Simulation summary

According to PET-OMat-S (machine-learned potential), LaSc2In2N5 [Imm2] (remark: without LO-TO splitting) has a maximum zone-center phonon frequency (no LO-TO splitting) of 560 cm^-1. According to PBEsol, tetragonal Mg<sub>2</sub>Sn<sub>2</sub>Sr [I4/mmm, #139] (+2.4% uniaxial strain along [110], other dimensions held) (remark: without LO-TO splitting) has a maximum zone-center phonon frequency (no LO-TO splitting) of 240 cm^-1. At the r²SCAN+D3(BJ) level, monoclinic PdPtSe<sub>4</sub> [C2/m, #12] (-0.75% biaxial strain in the (100) plane) (remark: without LO-TO splitting) shows a maximum zone-center phonon frequency (no LO-TO splitting) of 237 cm^-1. According to PET-OMat-S (machine-learned potential), monoclinic As<sub>4</sub>Li<sub>6</sub>LuY [C2/m, #12] (+3% biaxial strain in the (100) plane, other dimensions held) (remark: without LO-TO splitting) has a maximum zone-center phonon frequency (no LO-TO splitting) of 415 cm^-1. At the optB88-vdW level, fluorite-type PtSn<sub>2</sub> (-2.4% biaxial strain in the (110) plane) (remark: without LO-TO splitting) shows a maximum zone-center phonon frequency (no LO-TO splitting) of 142 cm^-1. According to MACE-MPA-0 (machine-learned potential), orthorhombic Co<sub>3</sub>Cu<sub>2</sub>Ge [Cmmm, #65] (remark: without LO-TO splitting) has a maximum zone-center phonon frequency (no LO-TO splitting) of 257 cm^-1. According to PET-MAD-S 1.6 (machine-learned potential), hexagonal AsAuCa [P-6m2, #187] (+4.5% uniaxial strain along [1-100], other dimensions held) (remark: without LO-TO splitting) has a maximum zone-center phonon frequency (no LO-TO splitting) of 141 cm^-1. According to PBEsol, SrMg2F6 [P-31m] (remark: without LO-TO splitting) has a maximum zone-center phonon frequency (no LO-TO splitting) of 464 cm^-1. According to optB88-vdW, NiSi2 [Fm-3m] (remark: without LO-TO splitting) has a maximum zone-center phonon frequency (no LO-TO splitting) of 301 cm^-1. At the MACE-MPA-0 (machine-learned potential) level, rhombohedral B<sub>4</sub>Ni [R-3m, #166] (+2% biaxial strain in the (0001) plane, other dimensions held) (remark: without LO-TO splitting) shows a maximum zone-center phonon frequency (no LO-TO splitting) of 719 cm^-1. At the HSE06+D3(BJ) level, 4Hb-S<sub>2</sub>Ta (remark: without LO-TO splitting) shows a maximum zone-center phonon frequency (no LO-TO splitting) of 417 cm^-1. When S2Ta (2H, P63/mmc) is measured, the highest zone-centre phonon is 404 cm⁻¹ (single crystal, 300 K, Raman spectroscopy). According to r2SCAN, Pb2Sn2HgTe5 [Cm] (remark: without LO-TO splitting) has a maximum zone-center phonon frequency (no LO-TO splitting) of 171 cm^-1. At the rVV10 level, Te4Sb3AsBr4 [Cm, monoclinic] (remark: without LO-TO splitting) shows a maximum zone-center phonon frequency (no LO-TO splitting) of 184 cm^-1. According to r2SCAN, MgHgSe2 [Pmn21] (remark: without LO-TO splitting) has a maximum zone-center phonon frequency (no LO-TO splitting) of 259 cm^-1. According to PBEsol, trigonal AuPdS<sub>4</sub>V<sub>2</sub> [P-3m1, #164] (remark: without LO-TO splitting) has a maximum zone-center phonon frequency (no LO-TO splitting) of 538 cm^-1. At the PET-OMat-S (machine-learned potential) level, tetragonal CaGePtSi<sub>2</sub> [I4mm, #107] (remark: without LO-TO splitting) shows a maximum zone-center phonon frequency (no LO-TO splitting) of 338 cm^-1.